{"compound": "HgGa4P4Se", "space_group": "R3m", "system": "+0.75% biaxial strain in the (0001) plane", "method": "HSE", "cell parameter a [Å]": 3.945, "lattice constant c [Å]": 49.12, "D_calc [g/cm^3]": 5.135, "average nearest-neighbor distance [Å]": 2.391, "shortest Hg–X distance (X in the first shell) [Å]": 2.444, "maximum distance from Hg to its first-shell neighbors [Å]": 2.667}
{"compound": "intermetallic CuPdIn", "space_group": "C2/m", "method": "GGA-PBEsol", "ΔH_f [eV atom⁻¹]": -0.3}
{"compound": "intermetallic Sc6PdAuIn4", "space_group": "I4/mmm", "method": "HSE", "atomic volume [Å³/atom]": 21}
{"compound": "Ag3SO4F", "space_group": "P-43m", "system": "-3% strain along [110], no Poisson relaxation", "method": "HSE", "average nearest-neighbor distance [Å]": 1.918, "shortest O–X distance (X in the first shell) [Å]": 1.474, "maximum distance from O to its first-shell neighbors [Å]": 1.479}
{"compound": "Ga2Al4PNAs4", "space_group": "Cm", "method": "LAK", "remark": "doubtful", "hole effective mass m_h* harmonically averaged over directions [mₑ]": 0.286}
{"compound": "intermetallic Ni4NbWAl6", "space_group": "C2/m", "system": "at the lattice parameters of Ti4NbWAl6", "method": "PET-OMat-S (machine-learned potential)", "remark": "without LO-TO splitting", "highest optical phonon frequency at Γ [1/cm]": 332}
{"compound": "TaCu2Ga3", "space_group": "P4/mmm", "method": "r²SCAN", "density of states within about 0.2 eV of the Fermi energy [states/eV per atom]": 0.389, "direction-averaged Drude plasma frequency [eV]": 5.538, "free-carrier plasma energy in the ab plane [eV]": 5.552, "unscreened plasma frequency along c [eV]": 5.510, "direction-averaged ρλ [10⁻¹⁶ Ω m²]": 11.55, "product of resistivity and electron mean free path in the ab plane [10⁻¹⁶ Ω m²]": 11.71}
{"compound": "Al4InNPAs3", "space_group": "Cm", "system": "at the lattice parameters of Al4GaNPAs3", "method": "GGA-PBEsol", "calculated smallest direct gap [eV]": 0.836}
{"compound": "K6Hg3O (potassium mercury oxide)", "space_group": "C2/m", "method": "HSE", "calculated E_gap [eV]": 0.0}
{"compound": "ordered SiTe1.5S0.5", "space_group": "Cm", "method": "DFT-LDA", "remark": "doubtful: the cell and its end members may not have kept one structure", "mixing energy relative to SiS2 and SiTe2 in the Ibam structure [meV/atom]": 25.16}
{"compound": "In2H2I3Br", "space_group": "Fmm2", "method": "PET-OMat-S (machine-learned potential)", "ΔH_f [eV atom⁻¹]": -0.4}
{"compound": "Zr3ScAg4", "space_group": "I4mm", "method": "GGA-PBEsol", "elastic constant C33 [GPa]": 150.6, "elastic constant C44 [GPa]": 74.50, "ν (Hill average)": 0.303, "aggregate compressional wave velocity V_P [km/s]": 4.714, "speed of sound (shear waves, polycrystal) [km/s]": 2.505, "θ_D from the mean sound velocity [K]": 310.6}
{"compound": "Hf2Nb2CN2", "space_group": "Imm2", "method": "MACE-MPA-0 (machine-learned potential)", "frequency of the lowest Γ-point optical mode (negative values denote imaginary frequencies) [1/cm]": 114.9}
{"compound": "In3BN4", "space_group": "P-43m", "method": "HISS", "calculated smallest direct gap [eV]": 2.176, "Hill shear modulus [GPa]": 97.17, "modulus of elasticity (Hill average) [GPa]": 250.7, "elastic constant C11 [GPa]": 288.4, "elastic constant C12 [GPa]": 154.3, "elastic constant C44 [GPa]": 124.6}
{"compound": "Ga7N2P4As", "space_group": "R3m", "method": "r²SCAN", "remark": "without LO-TO splitting", "highest optical phonon frequency at Γ [1/cm]": 610}
{"compound": "CaH4S2Br2", "space_group": "C2/m", "method": "HSE06+BSE", "binding energy E_bind of the lowest momentum-direct exciton [eV]": 1.993, "energy of the first bright exciton [eV]": 4.629, "real part of the complex refractive index at 589 nm with excitonic effects": 1.864}
{"compound": "intermetallic TaVCu6Zn4", "space_group": "I4/mmm", "method": "HISS", "remark": "doubtful: it relaxed to a cell whose proportions differ from the given one's by over 8%", "atomic volume [Å³/atom]": 13}
{"compound": "ZnNiSb2 (zinc nickel antimonide)", "space_group": "P-3m1", "method": "r²SCAN", "calculated E_gap [eV]": 0.0}
{"compound": "GaAl2N3 (gallium aluminum nitride)", "space_group": "Imm2", "system": "(001) biaxial strain, ε = +1%", "method": "r²SCAN", "cell parameter a [Å]": 3.153, "b-axis length [Å]": 9.458, "lattice constant c [Å]": 4.361, "D_calc [g/cm^3]": 4.232, "average nearest-neighbor distance [Å]": 1.902, "shortest N–X distance (X in the first shell) [Å]": 1.890}
{"compound": "CaAuZn3", "space_group": "I4mm", "method": "GGA-PBEsol", "density of states within about 0.2 eV of the Fermi energy [states/eV per atom]": 0.452, "direction-averaged Drude plasma frequency [eV]": 6.587, "free-carrier plasma energy in the ab plane [eV]": 6.824, "unscreened plasma frequency along c [eV]": 6.085, "direction-averaged ρλ [10⁻¹⁶ Ω m²]": 9.893, "product of resistivity and electron mean free path in the ab plane [10⁻¹⁶ Ω m²]": 8.958}
{"compound": "Ta2ZrCN2", "space_group": "P3m1", "method": "PET-MAD-S 1.6 (machine-learned potential)", "elastic constant C44 [GPa]": 176.5, "ν (Hill average)": 0.275, "aggregate compressional wave velocity V_P [km/s]": 5.761, "speed of sound (shear waves, polycrystal) [km/s]": 3.211, "θ_D from the mean sound velocity [K]": 473.0}
{"compound": "MgHgSn2As2P2", "space_group": "C2", "method": "DFT-LDA", "remark": "doubtful: the gap is so narrow that the bands may be inverted", "m_e* [mₑ]": 0.03}
{"compound": "intermetallic Y2PdAg", "space_group": "P4/mmm", "method": "HSE03", "remark": "without LO-TO splitting", "highest optical phonon frequency at Γ [1/cm]": 168}
{"compound": "indium sesquioxide", "space_group": "C2/m", "system": "-3% [100] uniaxial strain", "method": "HSE", "calculated smallest direct gap [eV]": 2.274, "strain energy [meV/atom]": 3.246, "uniaxial normal stress (compression negative) [GPa]": -2.740, "expt.": "unstrained In2O3 (Ia-3): band gap = 2.7 eV"}
{"compound": "MgCd2ZnO4", "space_group": "R3m", "system": "+5.4% shear strain between [0001] and [11-20]", "method": "sX-LDA", "calculated smallest direct gap [eV]": 1.357}
{"compound": "HfTiSi2S8", "space_group": "I-4m2", "method": "GGA-PBEsol", "remark": "without LO-TO splitting", "highest optical phonon frequency at Γ [1/cm]": 598}
{"compound": "intermetallic Ta5Pt", "space_group": "Cmmm", "method": "GGA-PBEsol", "frequency of the lowest Γ-point optical mode (negative values denote imaginary frequencies) [1/cm]": 86.30}
{"compound": "intermetallic La2AgCu", "space_group": "P4/mmm", "method": "HSE", "calculated E_gap [eV]": 0.0}
{"compound": "HfPt2Se6 (hafnium platinum selenide)", "space_group": "R-3", "method": "rVV10", "elastic constant C13 [GPa]": 22.67, "elastic constant C33 [GPa]": 33.20, "elastic constant C44 [GPa]": 12.45, "ν (Hill average)": 0.292}
{"compound": "MgCdZn2Te2Se2", "space_group": "C2", "method": "r2SCAN+D3(BJ)", "hole effective mass m_h* harmonically averaged over directions [mₑ]": 0.337}
{"compound": "Nb3CO2", "space_group": "Amm2", "method": "HSE", "calculated E_gap [eV]": 0.0}
{"compound": "rock-salt ScSe", "space_group": "Fm-3m", "system": "+1% biaxial strain in the (001) plane", "method": "GGA-PBEsol", "atomic volume [Å³/atom]": 20, "expt.": "unstrained ScSe (Fm-3m): volume = 20.09 Å³/atom (diffraction)"}